Task: estimate the r²SCAN result for six-layer hexagonal BaRuO₃.
Answer: bulk modulus 146 GPa

Q: What does HSE give for anti-K2NiF4-type K₄OBr₂?
A: The computed smallest direct gap is 2.20 eV.

Q: What does GW (G₀W₀@r2SCAN) give for ZnBe₃Se₄ in P4̄3m (start: r²SCAN)?
A: The computed band-gap energy is 4.22 eV.

Q: What does r2SCAN+rVV10 give for monoclinic As₂Se₃ (010) in P2₁/c?
A: The E_vac − E_VBM is 5.52 eV.

Q: What does r²SCAN give for Y₃Si₃O₁₀F (102̄) in P2₁/c?
A: The adsorption energy of H₂O at a cation site is -1.30 eV, the adsorption energy of NH₃ at a cation site is -1.23 eV and the H₂O adsorption energy minus NH₃ adsorption energy on a metal/metalloid cation is -0.06 eV.

Measurements on Cu2MgSiSe4 (Pmn21) find a volume of 21.98 Å³/atom (293 K, diffraction).
Task: estimate the r2SCANh result for wurtzite-stannite Cu₂MgSiSe₄.
Answer: volume per atom 22.0 Å³ per atom

Task: estimate the r²SCAN result for Sc4SbS3 in R-3m.
Answer: net magnetization 0.00 μ_B/atom

Q: What does r²SCAN give for Ba₄Ir₂O₉ in P321?
A: The volume per atom is 16.7 Å³ per atom.

Task: estimate the r2SCAN+rVV10 result for Ag₂MgGeSe₄ in Pc.
Answer: D_calc 5.13 g/cm3, formation energy ΔEcp relative to the most competing phases 27 meV/atom and cohesive energy per atom 3.40 eV per atom

Task: estimate the r2SCAN+rVV10 result for YOsB₄ in Pbam.
Answer: shear modulus 197 GPa and E-modulus 467 GPa

Q: What does r²SCAN give for CaMg₂P₂ in P3̄m1?
A: The bulk modulus is 61 GPa.

Task: estimate the r2SCAN+rVV10 result for MgSnSb₂ (211) in I4̄2d.
Answer: specific surface energy 0.64 J/m2

Q: What does r²SCAN give for Hf3Pd4As4 in Immm?
A: The enthalpy of formation is -0.69 eV per atom.

Task: estimate the r2SCAN+rVV10 result for the (001) surface of CsNiAs in P4/nmm.
Answer: specific surface energy 0.13 J/m2

Q: What does r²SCAN give for Bi₂CoO₆ in P321 (remark: the magnetic order is undecided)?
A: The largest local moment is 0.09 μB, the saturation magnetisation μ_0M_s is 0.02 T, the magnitude of the spin polarization at the Fermi level is 12 % and the energy by which FM order is favored over the best competing order is 1 meV per magnetic atom.

Q: What does r²SCAN give for Pt₄Cu₃Si in I4/mmm?
A: The volume per atom is 13.4 Å³ per atom.

Task: estimate the r²SCAN result for the (001) surface of HfZr4N4 in I4/m (remark: on (001), next to Zr).
Answer: energy barrier for H₂ dissociation from the molecularly adsorbed state (r²SCAN) 0.47 eV, kinetic barrier to dissociative adsorption of H₂ gas with the r2SCAN meta-GGA 0.287 eV and transition-state energy ETS for dissociative adsorption of H₂ (r²SCAN) 0.29 eV

Task: estimate the r2SCAN+U result for In₃CrO₆ in R3̄.
Answer: shear modulus 72 GPa and E-modulus 191 GPa

Task: estimate the r²SCAN result for Cu₂CdO₄ in I4₁/a.
Answer: net magnetization 0.00 μ_B/atom

Task: estimate the r2SCAN+rVV10 result for PtSe in P4₂/mmc.
Answer: D_calc 10.66 g/cm3 and cohesive energy per atom 4.75 eV per atom

Q: What does r²SCAN give for Rh2InAl in P4/mmm?
A: The shear modulus is 83 GPa and the E-modulus is 218 GPa.

Q: What does r²SCAN give for a neutral Pb vacancy in BaCa3Pb2O8 in Pm?
A: The vacancy-induced change in total magnetic moment is 0.00 μB.

Task: estimate the r²SCAN result for westerveldite (FeAs).
Answer: shear modulus 87 GPa and E-modulus 200 GPa

Q: What does r2SCAN+rVV10 give for Li6PbBi in P4/mmm?
A: The enthalpy of formation is -0.49 eV per atom.